DFT results

DFT-PBE predicts that a substitutional S impurity at the B site (site 2 of 2) in ScNbB₄ (Pmmm, orthorhombic) (sublattice concentration 1/16) has a lattice constant a of 3.134 Å, a lattice constant b of 3.442 Å, a lattice constant c of 5.442 Å, a mean distance from the doped site to its 3 nearest neighbours of 1.984 Å and a change in volume per atom of 3.109 %. DFT-PBEsol predicts that alpha-Al₂O₃ (R3̄c, rhombohedral) has a lattice constant a of 4.780 Å, a lattice constant c of 13.03 Å, a density of 3.941 g/cm³, a mean distance to the nearest neighbour of 1.864 Å and a shortest distance between two atoms of 1.864 Å. When it is measured, a = 4.758 Å (sapphire) and the density is 3.9 g/cm³ (corundum, sapphire). PBE+D3(BJ) gives Ta substituting for Ti in TiSnS4 (P-3m1) (1 in 4) a lattice constant a of 3.521 Å, a lattice constant c of 11.41 Å, a mean distance from the doped site to its 6 nearest neighbours of 2.472 Å and a change in volume per atom of -0.059 %. DFT-PBE predicts that Cd2SnSe3 (P-3m1) has a lattice constant a of 4.143 Å and a lattice constant c of 10.06 Å. PBE+D3(BJ) gives ordered BiSbSe₁.₅Te₁.₅ (Cm, monoclinic) a lattice constant a of 19.64 Å, a lattice constant b of 4.206 Å, a lattice constant c of 7.282 Å, a density of 7.127 g/cm³, a mean distance to the nearest neighbour of 2.922 Å and a β of the conventional cell of 97.14 °. DFT-PBE predicts that Si substituting for As in zinc-blende InAs (F-43m) (1 in 16) has a lattice constant a of 6.167 Å, a mean distance from the doped site to its 4 nearest neighbours of 2.594 Å and a change in volume per atom of -0.297 %. r2SCAN+D3(BJ) predicts that ZrCl₄ (P1̄, triclinic) has a lattice constant a of 6.220 Å, a lattice constant b of 6.314 Å and a lattice constant c of 7.349 Å. rev-vdW-DF2 predicts that ordered Sn₀.₅Ge₀.₅Se (Pmc2₁, orthorhombic) has a lattice constant a of 4.030 Å, a lattice constant b of 4.447 Å, a lattice constant c of 11.30 Å, a density of 5.728 g/cm³, a mean distance to the nearest neighbour of 2.637 Å and a mean spacing of the layers of 5.649 Å. r2SCAN+D3(BJ) predicts that orthorhombic CuTe has a lattice constant a of 3.195 Å, a lattice constant b of 3.978 Å, a lattice constant c of 7.037 Å, a density of 7.099 g/cm³, a mean distance to the nearest neighbour of 2.584 Å and a mean spacing of the layers of 7.037 Å. In the lab, it shows a = 3.149, b = 4.086, c = 6.946 Å (on the paper's own axes) and a density of 7.1 g/cm³ (vulcanite, calculated from unit cell, X-ray). DFT-r2SCAN gives Hf2ZrNbN4 (Cmmm) a lattice constant a of 6.375 Å, a lattice constant b of 9.034 Å and a lattice constant c of 3.191 Å. DFT-PBEsol gives Nb substituting for Zr in ZrGa3 (I4/mmm) (1 in 9) a lattice constant a of 3.854 Å, a lattice constant c of 9.016 Å, a mean distance from the doped site to its 12 nearest neighbours of 2.864 Å and a change in volume per atom of -0.977 %. DFT-PBE predicts that MnZnO2 (P1) has a lattice constant a of 3.253 Å, a lattice constant b of 5.801 Å and a lattice constant c of 6.224 Å.